DFT results

Formula, Symmetry, Theory, Mean atomic volume [A^3/atom], measured
Cs6CaCl8, "R-3, No. 148", r2SCAN+rVV10, 36.8, -
SrNiGe, "Pnma, No. 62", r²SCAN, 22.5, "volume = 22.71 Å³/atom (293 K, diffraction)"
Ni2Ge (dinickel germanide), "P-3m1, No. 164", r²SCAN, 11.8, -
Na3PO3Se, "R3c, No. 161", r²SCAN, 15.6, -
Ca3Rh2Ga9, "Immm, No. 71", r²SCAN, 18.1, -
Y4RhTeSe2, "P2/m, No. 10", r2SCAN+rVV10, 25.3, -
Ti2MnSi2, "P4/mbm, No. 127", r²SCAN, 14.5, -
MgMnAu2, "P4/mmm, No. 123", r²SCAN, 16.9, -
CrSiS3, "R-3, No. 148", r2SCAN+rVV10, 18.9, -
YCuIn4, "Cmcm, No. 63", r²SCAN, 22.5, -
RbGdZnS3, "Cmcm, No. 63", r2SCAN+rVV10, 25.6, -
Pt2Au7, P-62m, r²SCAN, 17.2, -
K2Ni3Se4, "Fddd, No. 70", r²SCAN, 23.4, -
La6GaGe2, Immm, r²SCAN, 30.8, -
RbNpSnTe3, "P21/m, No. 11", r2SCAN+rVV10, 39.5, -
CoNiGa3, P2/m, r²SCAN, 13.7, -
Sr2Cu4AuAs3, "P-4m2, No. 115", r²SCAN, 18.8, -
Sc4Fe2In5, "P2/m, No. 10", r²SCAN, 20.8, -
AuSn5Te4, I4/mmm, r2SCAN+rVV10, 29.4, -
MnCr2SbO8, "Cmmm, No. 65", r2SCAN+U, 10.1, -
SmIr2Ge2, P4/nmm, r²SCAN, 18.0, -
Sr5Ga2F16, Ccce, r²SCAN, 14.7, -
Pd3PtIn, P-1, r²SCAN, 15.8, -
Ti2Pt9Ge, "P4/mmm, No. 123", r²SCAN, 15.1, -
RbCa2Nb3O10 (rubidium calcium niobate), "P4/mmm, No. 123", r²SCAN, 14.4, "volume = 13.88 Å³/atom (298 K, diffraction)"
Zn2P3Cl, "C2/c, No. 15", r²SCAN, 19.3, -
La2YPt, "Pnma, No. 62", r²SCAN, 31.4, -
KTcH2Br8, P-1, r2SCAN+rVV10, 29.8, -
CaMgP, I4/mmm, r²SCAN, 21.2, -
Ca2Au3In5, Cmc21, r²SCAN, 23.2, -
KInNbCl6, "P-31c, No. 163", r2SCAN+rVV10, 29.9, -
NaTlTiCl6, "P312, No. 149", r2SCAN+rVV10, 28.1, -